dolerophanite (copper oxysulfate) by optB88-vdW => m<sub>spin</sub>(Cu) 0.50 Bohr magnetons; vs observed: ordered moment 0.86 μB (monoclinic dolerophanite, for Cu, 1.5 K, neutron powder diffraction)
copper metaborate (I-42d) by hybrid DFT (HSE06) => m<sub>spin</sub>(Cu) 0.77 Bohr magnetons
monoclinic cupric fluoride (P2<sub>1</sub>/c) by DFT (LDA) => m<sub>spin</sub>(Cu) 0.53 Bohr magnetons; vs observed: ordered moment 0.75 μB (for Cu, at 1.9 K, by neutron diffraction, on a powder)
copper aluminate spinel by optB88-vdW => m<sub>spin</sub>(Cu) 0.61 Bohr magnetons
Y-123 (Pmmm) by optB86b-vdW => m<sub>spin</sub>(Cu) 0.00 Bohr magnetons
triclinic CuWO4 (P-1) by vdW-DF-cx => m<sub>spin</sub>(Cu) 0.55 Bohr magnetons; vs observed: ordered moment 0.67 μB (for Cu)
T′-Nd2CuO4 (I4/mmm) by PBE+D3 (remark: 4f moments left out) => m<sub>spin</sub>(Cu) 0.00 Bohr magnetons; vs observed: ordered moment 0.46 μB (for Cu, 80 K, neutron powder diffraction)
Cu<sub>3</sub>MgO<sub>6</sub>H<sub>6</sub>Cl<sub>2</sub> (P-3m1) by r²SCAN+D4 => m<sub>spin</sub>(Cu) 0.70 Bohr magnetons